GFN1-xTB (tight binding) predicts that zinc-blende SiGe [F-43m] (+1.5% uniaxial strain along [110]) (remark: without LO-TO splitting) has a top zone-centre optical mode of 333 cm^-1. Experimentally, Si0.5Ge0.5 (diamond-type random alloy, Fd-3m) has a highest zone-centre phonon of 490 cm⁻¹ (film, 300 K, Raman scattering). SevenNet-0 (machine-learned potential) gives Mn₅Si [R32, no. 155] a V/N of 11.1 Å³/atom.